LDA predicts that ordered Sn0.5Si0.5O2 in Pmmm, No. 47 (remark: doubtful: it includes the strain energy of another functional's geometry) has a heat of formation of -2.3 eV atom⁻¹.

r2SCAN predicts that a silver substitutional on calcium in CaLa2Se4 in P2/m, No. 10 (1 of 4 replaced) has an a-axis length of 7.045 Å, a b of 4.401 Å, a c-axis lattice parameter of 7.532 Å, a doped-site bond distance d_avg, averaged over the 6 nearest neighbours of 3.090 Å and an atomic volume change ΔΩ/Ω_0 of -1.238 %.

rev-vdW-DF2 gives a (110)-oriented Ag3In2Sn2 surface in C2/m, No. 12 (thickness t = 9.0 Å) a WF of 4.4 eV.

HSEsol predicts that a neutral Pt vacancy (next to 11 Pt and 1 Te) in Pt8Te in I4/mmm (27-atom cell) has a mean density of states in a window of roughly ±0.4 eV centred on E_F of 0.676 states/eV per atom.

HSE06 gives Pt2RbSe3 in R-3m, No. 166 a computed widest gap in the density of states around E_F of 1.727 eV and a computed HOMO-LUMO gap of 1.727 eV.

r²SCAN+SOC gives a neutral antimony vacancy in SbScSr in I4/mmm, No. 139 (30-atom simulation cell, with respect to the elemental phases) (remark: doubtful: it includes the strain energy of another functional's geometry) a defect formation energy of 4.5 eV.

HSE06 gives a vanadium substitutional on tantalum (site 2 of 2) in O11SrTa4 in P6322, No. 182 (1 of 8 replaced) a computed widest gap in the density of states around E_F of 3.817 eV and a computed HOMO-LUMO gap of 3.817 eV.

r2SCAN gives Al2O5Zr in Cmcm, No. 63 a heat of formation of -3.4 eV atom⁻¹.

PBEsol gives In substituting for Al (next to 6 Al, 2 Cu, 4 Ni and 2 Pt) in PtNi2Cu3Al6 in I4mm (4.17% In) an a-axis length of 4.187 Å, a c-axis lattice parameter of 17.65 Å, a doped-site bond distance d_avg, averaged over the 14 nearest neighbours of 2.799 Å and an atomic volume change ΔΩ/Ω_0 of 1.243 %.

PBEsol gives Ta4AlB10 in P6/mmm a mean density of states in a window of roughly ±0.4 eV centred on E_F of 0.257 states/eV per atom, a polycrystalline shear modulus in the Voigt-Reuss-Hill approximation of 169.7 GPa, a modulus of elasticity (Hill average) of 421.6 GPa, an elastic stiffness c11 of 606.8 GPa, an elastic stiffness c12 of 95.84 GPa and an elastic stiffness c13 of 163.3 GPa.

CAM-B3LYP gives a germanium substitutional on bismuth in Bi2O6Sr in P-31m, No. 162 (1 of 6 replaced) (remark: doubtful: the run may have ended in a false, metastable or unconverged electronic or spin state) a computed widest gap in the density of states around E_F of 3.131 eV and a computed HOMO-LUMO gap of 0.000 eV. In experiments on undoped Bi2O6Sr (P-31m), the optical gap is 2.0 eV (diffuse reflectance).

PBEsol+D3(BJ)+U gives a bismuth substitutional on selenium in S2SeZn3 in P3m1, No. 156 (1 of 4 replaced) (remark: doubtful: the moment doesn't fit the electron count, so bands are partly filled on this k-mesh) a total spin moment m_s of the cell of 0.553 μB and a max. atomic spin moment m_s of 0.169 μB.

MACE-MPA-0 (machine-learned potential) gives TaNi2 in Fmmm a mean atomic volume of 13 Å³ per atom. As measured, TaNi2 (I4/mmm) has a volume of 13.11 Å³/atom (diffraction).

MACE-MPA-0 (machine-learned potential) gives Zr4Cu3 in I4/mmm a heat of formation of -0.1 eV atom⁻¹.

PBEsol predicts that a silver substitutional on ruthenium (site 1 of 3) in Co7Rh2Ru3 in P3m1, No. 156 (doped with 11.1% silver) has an a-axis length of 2.605 Å, a c-axis lattice parameter of 24.43 Å, a doped-site bond distance d_avg, averaged over the 12 nearest neighbours of 2.611 Å and an atomic volume change ΔΩ/Ω_0 of 1.160 %.

r²SCAN-L gives Cu substituting for Au in Au12Ge in Im-3 (8.33% Cu) a mean density of states in a window of roughly ±0.4 eV centred on E_F of 0.327 states/eV per atom.

LDA predicts that a (010)-oriented O3SiSr surface in Pna21, No. 33 (thickness t = 16.9 Å) (remark: doubtful: it includes the strain energy of another functional's geometry) has a surface energy of 0.7 J/m2.

PBEsol gives a carbon substitutional on nitrogen (next to 1 Mg and 3 Sc) in MgN8Sc6Sn in P-42m, No. 111 (1 of 16 replaced) a total spin moment m_s of the cell of 1 μB and a max. atomic spin moment m_s of 0.505 μB.

HSE06 gives the (010) surface of SrSnS2 in Cm (5.9 Å film) a computed minimum vertical band gap of 2.378 eV.

HSE06 gives neutral boron in an interstitial position in C7Hf5Ta2 in P-1, No. 2 (28-atom simulation cell, with respect to the elemental phases) (remark: doubtful: it includes the strain energy of another functional's geometry) a defect formation energy of 3.8 eV.

PBEsol gives a tin substitutional on antimony in BeHSbSr in P3m1, No. 156 (1 of 9 replaced) (remark: doubtful) a total spin moment m_s of the cell of 0.113 μB and a max. atomic spin moment m_s of 0.019 μB.

LDA gives the (11-20) surface of In5P4As in R-3m (7.7 Å film) (remark: doubtful) a mean density of states in a window of roughly ±0.2 eV centred on E_F of 0.390 states/eV per atom.

r²SCAN+D3(BJ)-ATM predicts that a neutral nitrogen vacancy (site 1 of 2) in La3N3O4Si2 in I-4m2, No. 119 (48-atom simulation cell) (remark: doubtful: the cell isn't fully relaxed) has a computed widest gap in the density of states around E_F of 0.515 eV and a computed HOMO-LUMO gap of 0.000 eV.

HSE12s gives a (101)-oriented Ge3Ti4V surface in I4/mcm, No. 140 (thickness t = 4.4 Å) (remark: doubtful: it includes the strain energy of another functional's geometry) a surface energy of 2.1 J/m2.

TASK predicts that Br6InRh in C2, No. 5 has an average electron effective mass of 2.71 mₑ.

r²SCANh gives Na4In4AsP3 in P1 a computed band gap E_g of 1.2 eV.

r2SCAN predicts that a neutral nickel vacancy (site 1 of 4) in Ge4Ni7 in P-6m2, No. 187 (33-atom simulation cell) has a mean density of states in a window of roughly ±0.4 eV centred on E_F of 0.525 states/eV per atom.

r2SCAN gives a neutral Al vacancy (site 1 of 4) in InAl2P3 in P3m1 (48-atom cell) (remark: doubtful: the moment doesn't fit the electron count, so bands are partly filled on this k-mesh) a total spin moment m_s of the cell of 1.667 μB and a max. atomic spin moment m_s of 0.357 μB.

r²SCAN-L gives a (110)-oriented BrI2Na3 surface in I4/mmm, No. 139 (thickness t = 12.6 Å) a valence band maximum below the vacuum level of 6.1 eV.

PBEsol gives a neutral magnesium-on-zinc antisite in Mg9Sr3Zn2 in Immm, No. 71 (42-atom simulation cell, with respect to the elemental phases) a defect formation energy of 0.2 eV.

r2SCAN gives an antimony substitutional on selenium (site 2 of 7) in Ga4GeSe7 in Pc, No. 7 (1 of 28 replaced) an a-axis length of 7.618 Å, a b of 6.856 Å, a c-axis lattice parameter of 13.03 Å, a doped-site bond distance d_avg, averaged over the 3 nearest neighbours of 2.610 Å and an atomic volume change ΔΩ/Ω_0 of 1.046 %.

PBEsol predicts that Bi2La2Mg2O in I4/mmm, No. 139 has a mean atomic volume of 24 Å³ per atom.